Task: estimate the DFT-r2SCAN result for rhombohedral B4C in R-3m (on the r2SCAN+rVV10 structure) (remark: of the electrons alone, at long wavelengths).
Answer: n 2.80 and birefringence Δn 0.282
In the lab, it shows a refractive index of 3.19 (at 18500 nm).

Q: What does DFT-PBE give for HoPt3 in Pm-3m?
A: The ΔHf is -1.03 eV per atom.

Task: estimate the PBE+D3 result for α-zirconium.
Answer: isotropic shear modulus 34.6 GPa, polycrystalline elastic modulus E 93.0 GPa, Poisson's ratio (polycrystalline average) 0.344, elastic stiffness constant C11 153 GPa, elastic stiffness constant C12 66.1 GPa and elastic stiffness constant C13 70.3 GPa
Experimentally, it has a shear modulus of 36.4 GPa (single crystal, Hill average of measured single-crystal constants), a Young's modulus of 96 GPa (hcp), a Poisson's ratio of 0.33 (α, hcp, polycrystal), a C11 of 144 GPa (hexagonal, single crystal, 298 K), a C12 of 72.5 GPa (single crystal, 300 K) and a C13 of 65.3 GPa (single crystal, 298 K).

Task: estimate the DFT-r2SCAN result for skutterudite EuRu4Sb12.
Answer: Eu spin magnetic moment ms 6.87 μ_B